Simulation summary

Ba4Y3BiO10 (P1, triclinic) was studied in HISS, where its calculated band gap equals 4.89 eV.

La4Ti3O12 (R-3, rhombohedral) (+1.5% equibiaxial strain in (0001)) was studied in DD-RSH-CAM, where its calculated smallest direct gap equals 5.510 eV. Experimentally, unstrained La4Ti3O12 (R-3) has a band gap of 3.95 eV (powder, diffuse reflectance onset).

Within DFT-PBEsol, Cr2NiAu3Pd2 (Fmmm, orthorhombic) is found to have a formation energy of 0.05 eV/atom.

Na2HPS4 (Cm, monoclinic) was studied in DD-r2SCANH, where its calculated band gap equals 4.89 eV.

Cu (+1.5% equibiaxial strain in (110)) was studied in DFT-PBEsol, where its density of states within about 0.2 eV of the Fermi level equals 0.302 states/eV per atom, its mean Fermi velocity equals 10.81 10⁵ m/s, its Drude plasma energy (mean over directions) equals 9.003 eV, its resistivity times mean free path, ρλ (mean over directions) equals 6.603 10⁻¹⁶ Ω m², its energy relative to the unstrained cell equals 4.897 meV/atom and its mean in-plane stress, positive in tension equals 4.314 GPa. In experiments on unstrained Cu (Fm-3m), the plasma energy is 8.9 eV.

NbB3 (R-3m, rhombohedral) (fixed MoB3 cell) was studied in DFT-HSE06, where its density of states within about 0.2 eV of the Fermi level equals 0.312 states/eV per atom.

Within SCAN+rVV10, Ga7AlAs7Bi (R3m) (remark: doubtful: it includes the strain energy of another functional's geometry) is found to have a formation energy of -0.31 eV/atom.

Mg2LaTaO6 (R-3, rhombohedral) was studied in DFT-PBEsol (remark: doubtful), where its hole mass (harmonic mean over directions) equals 1.683 m_e.